Calculated properties

PBE run on ReCrO₄ (Immm), +1.5% uniaxial strain parallel to [001] finished: cell volume per atom = 10.6 Å^3/atom [experiment: unstrained ReCrO4 (C2/m): volume = 10.23 Å³/atom (diffraction)]
PBEsol run on TlGaSeTe (P4mm), pressure: 2 GPa (remark: doubtful) finished: cell volume per atom = 24.0 Å^3/atom
PET-OMat-S (machine-learned potential) run on LiAgNi₂O₄ (P2/m) (remark: without LO-TO splitting) finished: maximum zone-center phonon frequency (no LO-TO splitting) = 514 cm⁻¹
PBE run on W finished: calculated density = 18.91 g/cc, average nearest-neighbor distance = 2.758 Å, lattice parameter along the a axis = 3.185 Å, mean distance between the tungsten site and the 8 closest atoms = 2.758 Å [experiment: density = 19.3 g/cm³ (bcc, wire), a = 3.165 Å (bcc, 298 K)]
PW91 run on tetragonal BaTiO₃ (P4mm) finished: total-energy difference E − E_Pm3̄m = -7.91 meV/atom
PBE run on Sr2Hg4CdSn (R-3m) finished: wavenumber of the lowest-lying optical phonon at the Brillouin zone centre (negative if imaginary) = 24.88 cm⁻¹
PBE run on Ta₂TiCo₉ (P3̄m1), +1.2% uniaxial strain parallel to [0001] finished: lattice parameter along the a axis = 5.100 Å, c lattice constant = 6.332 Å, calculated density = 10.95 g/cc, average nearest-neighbor distance = 2.541 Å, shortest center-to-vertex distance in the Ti coordination polyhedron = 2.550 Å, maximum distance from Ti to its first-shell neighbors = 2.553 Å
HSE06 run on CdI2, sheet, +1.6% biaxial strain in its plane finished: IP = 7.08 eV
PBE run on InGaP₂ (P3m1), applied [11̄00]–[112̄0] shear of +1.8% finished: strain energy E_s = 0.948 meV/atom, shear stress = 0.674 GPa
PBE+D3 run on LiAgO (I4/mmm) finished: formation energy from the elements = -1.08 eV/atom
PET-OMat-S+D3(BJ) (machine-learned potential) run on B₂AsSb (P3m1) finished: G_VRH = 96.87 GPa, modulus of elasticity (Hill average) = 227.2 GPa, elastic stiffness c11 = 252.3 GPa, elastic stiffness c12 = 58.07 GPa, elastic stiffness c13 = 29.36 GPa, elastic stiffness c33 = 303.8 GPa
MACE-MPA-0 (machine-learned potential) run on MnFeNi2 (Pmm2) finished: G_VRH = 85.99 GPa, modulus of elasticity (Hill average) = 216.5 GPa, isotropic Poisson ratio (VRH) = 0.259, polycrystalline longitudinal sound velocity = 5.692 km/s, polycrystalline shear wave velocity = 3.247 km/s, Debye temperature from elastic constants = 474.4 K